## Ba3Mo4O13 in I4/mmm
r²SCAN results
magnetization M: 0.00 μ_B/atom

## Na₂ZrCl₆ in Pnnm
GGA-PBE results
density: 2.19 g/cm³
E_hull (compound itself excluded from the hull): -32 meV/atom
cohesive energy of the solid: 3.77 eV atom⁻¹
lab value: Na2ZrCl6 (P-3m1): density = 2.43 g/cm³ (298 K)

## InIrF₆ in R3̄
r²SCAN results
ΔHf: -2.15 eV atom⁻¹

## VFeCo₂ in Fm3̄m
r²SCAN results
bulk modulus B: 207 GPa

## RhO(OH) in Pca2₁
r2SCAN+D4 results
density: 6.87 g/cm³
E_hull (compound itself excluded from the hull): 13 meV/atom

## Ba2Mn3FeAs4 in P42/mcm
r²SCAN results
highest magnetic moment on any atom: 3.88 Bohr magnetons
magnetisation μ0M: 0.00 T
magnitude of the spin polarisation P at the Fermi energy: 0.0 %
magnetic energy difference ΔE = E_other − EFM (lowest-energy other order): -312 meV per magnetic atom

## MnCo₃ in P6₃/mmc
r²SCAN results
magnetization M: 2.19 μ_B/atom
lab value: Co0.75Mn0.25 (alloy, Fm-3m): saturation moment per atom = 0.5 μB (magnetisation)

## Na₂ScTl in Fm3̄m
r²SCAN results
density: 5.02 g/cm³
E_hull (compound itself excluded from the hull): 391 meV/atom
cohesive energy of the solid: 1.87 eV atom⁻¹
total density of states (TDOS) at EF: 0.26 per eV per atom

## Rb2AlS2I in C2/m
HSEsol results
mean atomic volume: 40.4 A^3/atom

## ZrI₃ in Pmmn
HSE results
theoretical electronic band gap: 0.87 eV

## PtCu₂Au₂ in I4/mmm
r²SCAN results
mean atomic volume: 14.7 A^3/atom

## ScMgTl in P63/mmc, (11-20) surface
r²SCAN results
surface formation energy: 0.98 J m⁻²

## AlRuO₄ in I4₁md, transition: Néel
r2SCAN fit to orders results
Weiss constant from a fit to ordered spin states: -796 K
magnon bandwidth from energy mapping: 68 meV
spin-wave velocity (total-energy mapping): 18.7 km s⁻¹

## Sc₂GeF₈ in P4/nmm
HSE results
theoretical Eg^dir: 6.03 eV

## Sr4V3O9 in Immm
GGA-PBE results
highest magnetic moment on any atom: 0.93 Bohr magnetons
magnetisation μ0M: 0.00 T
magnitude of the spin polarisation P at the Fermi energy: 0.0 %
magnetic energy difference ΔE = E_other − EFM (lowest-energy other order): -1 meV per magnetic atom

## Na2ZnSn5 in I-42d
GGA-PBE results
magnetization M: 0.00 μ_B/atom